Computed values

According to DFT (PBEsol), Ag2Sb2SeS5 (Cm) (at 1.5 GPa) has a volume of 23.2 Å³ per atom.

According to HSE06 hybrid DFT, Li₂BaSiO₄ (I4̄2m) ((100) plane strained biaxially by +1%) has a calculated band gap of 6.34 eV.

According to r2SCAN meta-GGA, Sr₂SiS₄ (P2₁/m) has an energy of formation of -1.83 eV per atom.

At the PET-OMat-S (machine-learned potential) level, TiNbRu2Co2 (Imm2) shows a volume of 14.0 Å³ per atom.

According to DFT (PBEsol), Pb₅Se₅Te (C2/m) has a density of states within about 0.4 eV of the Fermi level of 0.569 states/eV per atom.

At the DFT (PBEsol) level, CuMoO₄ (P2/c) shows a volume of 10.5 Å³ per atom. Experiment gives CuMoO4 (P-1) a volume of 12.68 Å³/atom (diffraction).

According to BEEF-vdW, CaCu3Si2 (C2/m) (remark: doubtful: it includes the strain energy of another functional's geometry) has an energy of formation of -0.24 eV per atom.

At the optB88-vdW level, MgGeBi₂ (P4/mmm) shows an energy of formation of 0.11 eV per atom.

At the MS1 level, YScTl₂Se₄ (P2/m) shows a calculated band gap of 1.09 eV.

According to r2SCAN meta-GGA, Rb2GeSb2 (Ibam) has an energy of formation of -0.43 eV per atom.

According to HSE06 hybrid DFT, Ta3Os (Pm-3n) (-0.75% uniaxial strain along [110]) has a density of states within about 0.2 eV of the Fermi level of 0.450 states/eV per atom.

At the r2SCAN meta-GGA level, VTiTaGe₃ (Imm2) (under 15 GPa pressure) shows a density of states within about 0.2 eV of the Fermi level of 0.664 states/eV per atom.